cubic Na$_8$Se$_3$S (Pm$\bar{3}$m, #221) | DFT (PBEsol) | shear modulus (Hill average): 16.08 GPa | Young's modulus (Hill average): 40.20 GPa | highest zone-centre vibration of the computed cell: 234.7 cm⁻¹ | energy of mixing from Na2S and Na2Se in the Fm-3m structure: 2.957 meV/atom | Poisson's ratio (Hill average): 0.250 | longitudinal speed of sound in a polycrystal: 4.387 km/s
trigonal Cd$_4$Hg$_2$SeS$_5$ (P3m1, #156) | DFT (PBEsol) | shear modulus (Hill average): 16.64 GPa | Young's modulus (Hill average): 45.65 GPa | elastic constant C11: 87.62 GPa | elastic constant C12: 48.11 GPa | elastic constant C13: 42.41 GPa | elastic constant C33: 92.45 GPa
In4AlGa3S4Se4 (Pm) | MACE-MPA-0+D3(BJ) (machine-learned potential) | shear modulus (Hill average): 18.41 GPa | Young's modulus (Hill average): 45.35 GPa | highest zone-centre vibration of the computed cell: 371.4 cm⁻¹ | energy of mixing from InGaSSe and InAlSSe in the Pm structure: -9.036 meV/atom | Poisson's ratio (Hill average): 0.232
orthorhombic Pt$_2$GeSi (Pmn2$_1$, #31) | PET-OMAD-S (machine-learned potential) | shear modulus (Hill average): 59.35 GPa | Young's modulus (Hill average): 160.0 GPa
Hf3ZrAl12 (Amm2) | SevenNet-0 (machine-learned potential) | shear modulus (Hill average): 28.81 GPa | Young's modulus (Hill average): 79.01 GPa | highest zone-centre vibration of the computed cell: 310.2 cm⁻¹ | energy of mixing from ZrAl3 and HfAl3 in the Fmmm structure: 0.347 meV/atom | Poisson's ratio (Hill average): 0.371 | longitudinal speed of sound in a polycrystal: 4.963 km/s
cubic V$_4$Co$_4$SnSi$_3$ (P$\bar{4}$3m, #215) | PET-OMat-S (machine-learned potential) | shear modulus (Hill average): 85.87 GPa | Young's modulus (Hill average): 221.3 GPa | highest zone-centre vibration of the computed cell: 368.4 cm⁻¹ | energy of mixing from VCoSi and VCoSn in the F-43m structure: 36.63 meV/atom | Poisson's ratio (Hill average): 0.288 | longitudinal speed of sound in a polycrystal: 6.744 km/s
tetragonal ZnAlInSe$_4$ (I$\bar{4}$, #82) | DFT (PBE) | shear modulus (Hill average): 19.89 GPa | Young's modulus (Hill average): 49.85 GPa | elastic constant C11: 50.43 GPa | elastic constant C12: 28.79 GPa | elastic constant C13: 23.35 GPa | elastic constant C33: 51.22 GPa
tetragonal NbP (I4$_1$md, #109) | DFT (PBEsol) (remark: doubtful) | shear modulus (Hill average): 104.2 GPa | Young's modulus (Hill average): 266.9 GPa | elastic constant C11: 353.8 GPa | elastic constant C12: 158.5 GPa | elastic constant C13: 138.9 GPa | elastic constant C33: 265.7 GPa; vs measured: C11 = 350 GPa (tetragonal non-centrosymmetric, single crystal, 77 K, ultrasound pulse-echo), C33 = 270 GPa (tetragonal non-centrosymmetric, single crystal, 77 K, ultrasound pulse-echo)
Si3As4 (P-43m) | DFT (r2SCAN) | shear modulus (Hill average): 46.67 GPa | Young's modulus (Hill average): 113.3 GPa | elastic constant C11: 111.0 GPa | elastic constant C12: 43.49 GPa | elastic constant C44: 57.95 GPa | Poisson's ratio (Hill average): 0.214
cubic Al$_4$Sb$_3$As (P$\bar{4}$3m, #215) | PET-MAD-S 1.6 (machine-learned potential) | shear modulus (Hill average): 29.59 GPa | Young's modulus (Hill average): 75.14 GPa | highest zone-centre vibration of the computed cell: 346.7 cm⁻¹ | energy of mixing from AlAs and AlSb in the F-43m structure: 24.27 meV/atom
monoclinic SnGeSi$_6$O$_{16}$ (C2, #5) | SevenNet-0 (machine-learned potential) | shear modulus (Hill average): 28.41 GPa | Young's modulus (Hill average): 51.47 GPa | highest zone-centre vibration of the computed cell: 1165 cm⁻¹ | energy of mixing from GeSi3O8 and SnSi3O8 in the C2 structure: 0.531 meV/atom
tetragonal Fe$_2$CoPd (P4/mmm, #123) | EAM (force field) | shear modulus (Hill average): 39.80 GPa | Young's modulus (Hill average): 110.2 GPa | elastic constant C11: 224.1 GPa | elastic constant C12: 126.5 GPa | elastic constant C13: 158.7 GPa | elastic constant C33: 154.3 GPa
monoclinic Ca$_2$BrCl$_3$ (Pm, #6) | PET-OMat-S (machine-learned potential) | shear modulus (Hill average): 12.02 GPa | Young's modulus (Hill average): 31.84 GPa | highest zone-centre vibration of the computed cell: 229.5 cm⁻¹ | Poisson's ratio (Hill average): 0.325 | longitudinal speed of sound in a polycrystal: 4.366 km/s | transverse speed of sound in a polycrystal: 2.226 km/s
rhombohedral SbAsI$_6$ (R3, #146) | MACE-MPA-0+D3(BJ) (machine-learned potential) | shear modulus (Hill average): 10.05 GPa | Young's modulus (Hill average): 23.61 GPa | highest zone-centre vibration of the computed cell: 196.0 cm⁻¹ | energy of mixing from SbI3 and AsI3 in the R-3 structure: 2.621 meV/atom | Poisson's ratio (Hill average): 0.175
trigonal SnC$_2$Si$_9$ (P3, #143) | MACE-MPA-0 (machine-learned potential) | shear modulus (Hill average): 34.83 GPa | Young's modulus (Hill average): 89.05 GPa | elastic constant C11: 119.2 GPa | elastic constant C12: 49.39 GPa | elastic constant C13: 32.50 GPa | elastic constant C33: 135.8 GPa
tetragonal LaNi$_2$SiGe (I4mm, #107) | SevenNet-0 (machine-learned potential) | shear modulus (Hill average): 35.97 GPa | Young's modulus (Hill average): 97.54 GPa | elastic constant C11: 175.5 GPa | elastic constant C12: 80.12 GPa | elastic constant C13: 90.57 GPa | elastic constant C33: 144.2 GPa